| crystal | symmetry | system | theory | remark | result | measured |
|---|---|---|---|---|---|---|
| NbLiO$_2$ | P6$_3$/mmc | - | r²SCAN | - | formation energy from the elements -2.67 eV per atom | - |
| YBO$_3$ | Pnma | - | HSE06 | - | calculated band-gap energy 5.80 eV | - |
| Au5In | P-6m2 | - | PBEsol | without LO-TO splitting | highest-frequency Γ mode without LO–TO splitting 150 cm^-1 | - |
| L21 AlCu$_2$Ti | - | +0.8% biaxial strain in the (001) plane | MS0 | - | density of states within about 0.2 eV of the Fermi energy 0.396 states/eV per atom; average Fermi velocity 5.347 10⁵ m/s; energy relative to the unstrained structure 0.264 meV atom⁻¹; half-trace of the in-plane stress tensor (compression negative) 0.922 GPa | - |
| GeCu2O4 | C2/c | +2.4% uniaxial strain along [100], other dimensions held | PBEsol | - | maximum site-projected spin moment 0.551 μ_B; energy relative to the unstrained structure 5.970 meV atom⁻¹; uniaxial normal stress (compression negative) 7.207 GPa | GeCu2O4 (I41/amd): ordered moment = 0.89 μB (for Cu, roughly, at 2 K, by neutron diffraction, on a powder) |
| TiTaMoRu | P4mm | - | LDA | doubtful: it includes the strain energy of another functional's geometry | formation energy from the elements -0.40 eV per atom | - |
| GaAuZr | F$\bar{4}$3m | +1.5% uniaxial strain along [001] | DD-PBE0 | - | calculated minimum direct band gap 0.713 eV | - |
| Au$_2$Sc$_2$Sr$_3$O$_5$Se$_2$ | I4/mmm | - | vdW-DF-C09 | - | calculated band-gap energy 0.52 eV | - |
| CaLaAlSi | Amm2 | - | PBEsol | - | density of states within about 0.4 eV of the Fermi energy 0.619 states/eV per atom; highest Γ-point phonon frequency of the simulation cell 338.2 cm^-1 | - |
| ordered Cd$_{0.8}$Zn$_{0.2}$S | I$\bar{4}$m2 | - | CAM-B3LYP | - | calculated band-gap energy 4.82 eV | - |
| K$_2$SbO$_3$F | I4mm | - | TPSS | - | calculated minimum direct band gap 1.991 eV | - |
| Ti2PdNiZn2In2 | P-4m2 | - | HSE06 | - | calculated band-gap energy 0.00 eV | - |
| SnPb$_3$Se$_3$S | Cm | - | r2SCAN+rVV10 | doubtful: the gap is so narrow that the bands may be inverted | electron effective mass 0.12 m0 | - |
| HgYCsBr$_6$ | P312 | - | LDA | doubtful: it relaxed to a cell whose proportions differ from the given one's by over 8% | formation energy from the elements -1.69 eV per atom | - |
| scheelite-type VYO$_4$ | - | +2% uniaxial strain along [001] | LDA | - | volume per atom 11.4 Å^3/atom | unstrained VYO4 (I41/amd): volume = 13.28 Å³/atom (diffraction) |
| LaYAgAl | P4mm | on the lattice of LaYAgZn | SCAN+rVV10 | - | density of states within about 0.2 eV of the Fermi energy 0.730 states/eV per atom; average Fermi velocity 3.125 10⁵ m/s | - |
| GaK$_4$Br$_5$ | I4 | - | PET-MAD-S 1.6 (machine-learned potential) | - | VRH shear modulus G 7.83 GPa; polycrystalline Young's modulus (Hill) 19.90 GPa; elastic modulus C$_{11}$ 31.32 GPa; elastic modulus C$_{12}$ 7.49 GPa; elastic modulus C$_{13}$ 4.49 GPa; elastic modulus C$_{33}$ 34.70 GPa | - |
| WTa$_4$ | I4/m | - | EAM (force field) | - | volume per atom 17.5 Å^3/atom | - |
| ordered Cd$_{0.5}$Mg$_{0.5}$S$_{0.25}$Te$_{0.75}$ | P3m1 | - | PET-MAD-S 1.6 (machine-learned potential) | - | VRH shear modulus G 13.19 GPa; polycrystalline Young's modulus (Hill) 35.69 GPa; elastic modulus C$_{11}$ 59.01 GPa; elastic modulus C$_{12}$ 31.78 GPa; elastic modulus C$_{13}$ 28.04 GPa; elastic modulus C$_{33}$ 69.38 GPa | - |
| LaCuSn | F-43m | - | PET-OMAD-S (machine-learned potential) | - | VRH shear modulus G 24.19 GPa; polycrystalline Young's modulus (Hill) 65.20 GPa; elastic modulus C$_{11}$ 135.9 GPa; elastic modulus C$_{12}$ 39.06 GPa; elastic modulus C$_{44}$ 14.59 GPa; Hill-averaged Poisson ratio 0.348 | - |
| ZrBa$_6$S$_8$ | Fm$\bar{3}$m | - | PBEsol | - | one-third of the trace of the high-frequency dielectric tensor 5.009; n$_{avg}$ (long-wavelength limit, mean over directions) 2.238; extraordinary minus ordinary refractive index 0.000 | - |
| MgVO3 | Cmcm | -2% uniaxial strain along [001] | HSE06 | - | calculated band-gap energy 4.11 eV | - |
| SnBaSeTe | Pmm2 | - | OFR2 | doubtful | hole effective mass (harmonic mean over directions) 0.147 m0 | - |
| Sn$_2$VS$_2$Se$_4$ | P3m1 | on the lattice of TaSn2S2Se4 | rVV10+SOC | - | density of states within about 0.2 eV of the Fermi energy 0.483 states/eV per atom; maximum site-projected spin moment 1.382 μ_B; maximum magnitude of the site-projected orbital moment 0.035 μ_B | - |